First-principles data

Li₂AgIn in Fm3̄m was studied in WC+SOC, where its mean density of states in a window of roughly ±0.2 eV centred on EF equals 0.304 states/eV per atom and its average electron speed at the Fermi level equals 10.85 10⁵ m/s.
Sn₂GeC₅ in P3m1 was studied in SevenNet-l3i5 (machine-learned potential), where its mean atomic volume equals 12.8 Å³/atom.
Within DFT (PBE), GeSi₂N₄ in Pm (+2% equibiaxial strain in (001), other strain components zero) is found to have a ⟨dNN⟩ of 1.782 Å, a distance from germanium to the closest atom in its first coordination shell of 1.855 Å and a longest center-to-vertex distance in the Ge coordination polyhedron of 1.890 Å.
Mn₂NiAgAl₄ in Pmmm was studied in DFT (PBE), where its formation enthalpy equals -0.29 eV atom⁻¹.
FeCrSiGe in P2₁ was studied in r2SCAN meta-GGA (remark: doubtful: it includes the strain energy of another functional's geometry), where its formation enthalpy equals -0.02 eV atom⁻¹.
Within DFT (PBEsol), BaCdSbF in P4/nmm is found to have a formation enthalpy of -1.92 eV atom⁻¹.
TiNiGe₂Si₂ in C2 was studied in PET-OMat-S (machine-learned potential), where its formation enthalpy equals -0.12 eV atom⁻¹.
Within DFT (PBE), K₂CdSe₂O₆ in R3̄m (biaxial ε∥ = -0.5%, (0001) plane) is found to have a lowest optical phonon frequency at Γ (imaginary shown as negative) of -50.45 cm^-1, an average electronic part of the relative permittivity of 3.154, an isotropically averaged refractive index n(λ → ∞) of 1.776 and a birefringence (ne − no) of -0.213.
GdCo₂Si₂ in I4/mmm was studied in DFT (PBE), where its mean density of states in a window of roughly ±0.2 eV centred on EF equals 0.616 states/eV per atom, its electron spin polarization in an energy window around EF equals 9.73 % and its largest atomic spin magnetic moment equals 6.797 Bohr magnetons.
ZrTiO₄ in Cm (+0.8% [010] uniaxial strain) was studied in DFT (PBEsol), where its mean atomic volume equals 13.4 Å³/atom.
Within DFT (PBEsol), Cu₄ICl₃ in P4̄3m (biaxial ε∥ = -2%, (111) plane) is found to have a lowest optical phonon frequency at Γ (imaginary shown as negative) of 26.63 cm^-1.
W₃MoSe₈ in Imm2 (+3% [001] uniaxial strain, lateral dimensions fixed) was studied in rVV10, where its hole effective mass (harmonic mean over directions) equals 0.870 m_0, its ΔE vs. the undeformed cell equals 9.520 meV atom⁻¹ and its tension-positive uniaxial stress equals 4.648 GPa.
Within DFT (PBEsol), Co₉Cu₅ in P3m1 (-2.4% equibiaxial strain in (0001), other strain components zero) is found to have a ⟨dNN⟩ of 2.400 Å, a distance from copper to the closest atom in its first coordination shell of 2.407 Å and a longest center-to-vertex distance in the Cu coordination polyhedron of 2.513 Å.
Within r2SCAN meta-GGA, Ca2Cu6P5 in I4/mmm (+2% biaxial strain in the (001) plane) is found to have a calculated band gap Eg of 0.00 eV. Experiment gives unstrained Ca2Cu6P5 (I4/mmm) a band gap of 0 eV (a metal, no gap).
Within PET-OMat-S (machine-learned potential), NiSi₂ in Fm3̄m (+3.6% [001] uniaxial strain, lateral dimensions fixed) (remark: without LO-TO splitting) is found to have a maximum zone-center phonon frequency (no LO-TO splitting) of 282 cm^-1.
Within DFT (PBE), RbInClBr in P4mm is found to have a hole effective mass (harmonic mean over directions) of 1.175 m_0.
Within r2SCAN meta-GGA, dhcp Al in P6₃/mmc (under +1.5% shear between [11̄00] and [112̄0]) is found to have a mean density of states in a window of roughly ±0.2 eV centred on EF of 0.364 states/eV per atom, an average electron speed at the Fermi level of 13.55 10⁵ m/s, a ΔE vs. the undeformed cell of 0.732 meV atom⁻¹ and a shearing stress of 0.755 GPa.
Within DFT (PBE), YCo4Ni in P-6m2 (+2.25% shear strain between [11-20] and [0001]) is found to have a ⟨dNN⟩ of 2.481 Å, a distance from yttrium to the closest atom in its first coordination shell of 2.828 Å and a longest center-to-vertex distance in the Y coordination polyhedron of 3.184 Å.
Within HSE06 hybrid DFT, Al2SeS in P3m1 (+1.6% biaxial strain in the (0001) plane, other dimensions held) is found to have a calculated minimum vertical band gap of 2.990 eV.
AgCuAl₆ in P4/mmm (+1.6% equibiaxial strain in (001), other strain components zero) was studied in DFT-LDA, where its mean density of states in a window of roughly ±0.2 eV centred on EF equals 0.363 states/eV per atom, its ΔE vs. the undeformed cell equals 5.431 meV atom⁻¹ and its ⟨σ∥⟩ (tension positive) equals 3.545 GPa.
Within revPBE, V₃Al₂N in P4₁32 (+3% equibiaxial strain in (001), other strain components zero) is found to have a mean density of states in a window of roughly ±0.4 eV centred on EF of 0.662 states/eV per atom.
Nb3Ru6Co2Ni in Pmm2 was studied in DFT (PBEsol), where its mean density of states in a window of roughly ±0.4 eV centred on EF equals 1.020 states/eV per atom.
Within PBE+D3(BJ), In₅PAs₃Sb in Cm is found to have a mean atomic volume of 29.4 Å³/atom.
Within rVV10, SrSnBr4 in P4/nmm (at 4 GPa) is found to have a hole effective mass (harmonic mean over directions) of 0.867 m_0.